Simulation summary

[PBEsol] trigonal rubidium lithium chromium bromide Rb₂LiCrBr₆ [P3̄m1]: shear modulus (Hill average) = 4.61 GPa, Young's modulus (Hill average) = 12.27 GPa, elastic constant C11 = 28.69 GPa, elastic constant C12 = 9.04 GPa, elastic constant C13 = 2.05 GPa, elastic constant C33 = 26.89 GPa
[PBEsol] orthorhombic MoRh₂ intermetallic [Cmcm], neutral Mo on the Rh site (MoRh) (next to 4 Mo and 8 Rh), Rh-rich limit, 36-atom supercell: defect formation energy = 1.2 eV
[r2SCAN] cubic magnesium silver phosphide MgAgP(110) surface [F4̄3m], 8.6 Å slab: electron affinity = 3.7 eV
[B1WC] zinc telluride, Sn-on-Zn substitution (SnZn), 1/16 substitution: calculated widest gap near the Fermi level = 1.405 eV, calculated gap between filled and empty levels = 1.405 eV [experiment: undoped ZnTe (F-43m): band gap 2.26 eV]
[HSE06] β-tungsten diphosphide, Bi-on-W substitution (BiW), 1/12 substitution: substitution energy = 5.8 eV
[PBEsol] UNi2 [P63/mmc]: calculated band gap = 0.0 eV [experiment: band gap 0 eV (hexagonal Laves, a metal, no gap)]
[HSE06] monoclinic palladium silver oxide PdAgO₂(100) surface [C2/m], 5.7 Å slab: ionization potential = 4.8 eV
[LDA] LiSr2RuO6 [Fm-3m]: density of states within about 0.4 eV of the Fermi level = 0.475 states/eV per atom
[SOGGA] trigonal chromium niobium titanium nitride Cr₃NbTi₂N₆ [P3m1], neutral N vacancy (VN) (site 3 of 6), 48-atom host supercell: density of states within about 0.4 eV of the Fermi level = 0.540 states/eV per atom, spin polarisation near the Fermi level = 27.97 %, net spin moment of the cell = 28.34 μB, largest spin moment on one atom = 2.449 μB
[PET-OMat-S (machine-learned potential)] monoclinic FeCo₄Ni₂ intermetallic [Cm]: volume = 11 Å³ per atom
[PBEsol] rhombohedral CoTeS₂ [R3̄m], neutral Co on the S site (CoS), 28-atom supercell, elemental reference states: defect formation energy = 2.0 eV
[HSE06] triclinic lead cadmium tin selenide PbCdSn₂Se₄ [P1̄]: calculated widest gap near the Fermi level = 0.781 eV, calculated gap between filled and empty levels = 0.781 eV
[LDA] hexagonal rhodium aluminum germanide RhAl₆Ge₂ [P6̄2m]: density of states within about 0.2 eV of the Fermi level = 0.213 states/eV per atom
[r2SCAN] chalcopyrite copper aluminum selenide: bulk modulus = 72 GPa [experiment: bulk modulus 84 GPa (chalcopyrite)]
[rVV10] 2H-molybdenum(IV) telluride [P6₃/mmc], Pb-on-Mo substitution (PbMo), 1/8 substitution (remark: doubtful): substitution energy = 3.1 eV
[r2SCAN] hexagonal Zr₂V₃Ir intermetallic [P6₃/mmc]: lattice constant a = 5.194 Å, lattice constant c = 8.475 Å
[r2SCAN] Sc3RhPd2Ga3 [P-62m], neutral Rh-on-Sc antisite, 27-atom cell, from the pure elements: defect formation energy = 1.5 eV
[HSE06+D3(BJ)] trigonal WMoS₂Se₂ [P3m1], Sb-on-Se substitution (SbSe) (next to 3 W), 12.5% Sb substitution (remark: doubtful): net spin moment of the cell = 0.500 μB, largest spin moment on one atom = 0.100 μB
[PBEsol] orthorhombic ScTa₆Nb₂ intermetallic [Immm]: calculated band gap = 0.0 eV
[r2SCAN+rVV10] tetragonal CrMnAl₂ intermetallic [P4mm], (110) surface plane, 10.2 Å slab: surface energy = 2.3 J/m²
[r2SCAN] RbKCdO2 [I4mm]: energy of formation = -1.2 eV per atom
[PBEsol] orthorhombic Ca₂CdAsSb [Cmc2₁]: energy of formation = -0.9 eV per atom
[BLYP] YCuBi2 [P4/nmm], (100) surface, 9.0 Å film: density of states within about 0.2 eV of the Fermi level = 0.452 states/eV per atom
[GW (G0W0@r2SCAN)] rhombohedral dilithium tungstate [R3̄] (remark: doubtful: the k-mesh, or the interpolation on it, may be too coarse): calculated band gap = 8.3 eV [experiment: optical gap 4.1 eV (direct allowed Tauc fit, UV-Vis Kubelka-Munk Tauc plot)]